1. CdSb (space group Pbca), (010) surface, 8.3 Å film: DFT (PBE) E_vac − E_CBM 3.78 eV
2. (11-20) Cd1 Te3 Zn2 surface (space group P3m1, No. 156), film thickness 8.7 Å: DFT (LDA) E_vac − E_CBM 3.73 eV
3. SiGe (space group P-3m1), (11-20) surface, 7.9 Å film, hydrogen-capped: DFT (LDA) E_vac − E_CBM 3.59 eV
4. (100) Ge1 O4 Sn1 surface (space group Pmn2_1, No. 31), film thickness 6.1 Å: DFT (PBE) E_vac − E_CBM 6.12 eV
5. (11-20) wurtzite AlSb surface, film thickness 8.7 Å: HSE06@PBE E_vac − E_CBM 3.51 eV [experiment: AlSb (zincblende, F-43m): electron affinity = 3.6 eV (300 K)]
6. Cd1 Mo1 O6 Te1 (space group P-42_1m, No. 113), freestanding sheet, layer count 2: DFT (PBEsol) E_vac − E_CBM 4.97 eV
7. (101) Cu2 S2 Sr1 surface (space group I4/mmm, No. 139), film thickness 10.7 Å: DFT (PBEsol) E_vac − E_CBM 3.80 eV
8. wurtzite HgTe (space group P63mc), (10-10) surface, 15.9 Å film: DFT (PBEsol) E_vac − E_CBM 4.63 eV [experiment: HgTe (F-43m): electron affinity = 5.5 eV]
9. (100) Cd2 Pb3 Te5 surface (space group C2/m, No. 12), film thickness 6.4 Å: DFT (PBEsol) E_vac − E_CBM 4.62 eV
10. Ge2 S1 Se1, freestanding sheet: DFT (PBE) E_vac − E_CBM 3.36 eV
11. P, Si(P) defect in a sheet, substitution level 1/32: hybrid DFT (HSE06) E_vac − E_CBM 4.62 eV
12. (100) Bi2 Li2 S1 Se3 surface (space group Imm2, No. 44), film thickness 11.2 Å: DFT (LDA) E_vac − E_CBM 4.33 eV
13. (110) rock-salt PbSe surface (space group Fm-3m, No. 225), film thickness 8.6 Å: HSE06@PBE E_vac − E_CBM 3.38 eV [experiment: PbSe (Fm-3m): electron affinity = 4.2 eV]
14. (010) Ba2 La1 Nb1 O6 surface (space group C2/m, No. 12), film thickness 12.3 Å: AM05 E_vac − E_CBM 1.66 eV
15. GeSb2Te4, sheet: DFT (PBE) (remark: doubtful) E_vac − E_CBM 4.83 eV
16. (11-20) Mg1 O4 Zn3 surface (space group P3m1, No. 156), film thickness 6.5 Å: DFT (PBEsol) E_vac − E_CBM 4.15 eV
17. S2 W1 (space group P6_3/mmc, No. 194), freestanding sheet, 1L: optB88-vdW E_vac − E_CBM 4.14 eV [experiment: S2 W1 (R3m): electron affinity = 3.62 eV (film, 1 layer, inverse photoemission with UPS)]
18. (11-20) Al1 N1 surface, film thickness 9.4 Å: SCAN E_vac − E_CBM 2.59 eV [experiment: Al1 N1 (P63mc): electron affinity = 1.9 eV]
19. CaBr2, (001) film, about 11 Å thick: LAK E_vac − E_CBM 2.04 eV
20. Bi2 In1 Sb1 Te6, neutral v(Te) defect (next to 2 Bi and 1 In) in a sheet, 20 atoms/cell: DFT (PBE) (remark: doubtful) E_vac − E_CBM 4.64 eV
21. (110) 3C-SiC surface, 20.0 Å film with H-terminated surfaces: HSE06@PBE E_vac − E_CBM 3.21 eV
22. (0001) hexagonal La2O3 surface (space group P-3m1, No. 164), film thickness 18.1 Å: DFT (PBEsol) E_vac − E_CBM 1.61 eV [experiment: La2O3 (P-3m1): electron affinity = 1.9 eV]
23. (100) Ge1 N2 O1 Si1 surface (space group P2_1, No. 4), film thickness 14.3 Å: DFT (LDA) E_vac − E_CBM 3.90 eV
24. Cl1 Cr1 O1 (space group Pmmn, No. 59), freestanding sheet, layer count 2: r2SCAN+rVV10 E_vac − E_CBM 4.81 eV
25. (001) O2 Ti1 surface (space group Pnma, No. 62), film thickness 9.1 Å: PBE+rVV10L E_vac − E_CBM 4.15 eV [experiment: O2 Ti1 (phase not stated): electron affinity = 3.9 eV]
26. stishovite (SiO2) (space group P42/mnm), (110) surface, 12.0 Å film: RPBE E_vac − E_CBM 4.03 eV [experiment: SiO2 (amorphous): electron affinity = 0.9 eV (298 K)]
27. (10-10) wurtzite GaP surface (space group P6_3mc, No. 186), film thickness 6.6 Å: DFT (PBE) E_vac − E_CBM 3.90 eV [experiment: GaP (cubic, F-43m): electron affinity = 4 eV]
28. (100) monoclinic GaAlO3 surface (space group C2/m, No. 12), film thickness 11.8 Å: HSE06@PBE E_vac − E_CBM 3.44 eV
29. GaAlAs2 (space group C2), (100) surface, 8.1 Å film: DFT (PBE) E_vac − E_CBM 4.05 eV
30. Hf2S3Se (space group Cm), sheet, 2 layers: rVV10 E_vac − E_CBM 5.23 eV
31. (10-11) C surface (space group R-3, No. 148), 13.4 Å film with H-terminated surfaces: DFT (PBE) E_vac − E_CBM 0.38 eV
32. Ba2SnO4, (001) film, about 13 Å thick, with Pb for the outermost Ba: TPSS E_vac − E_CBM 2.67 eV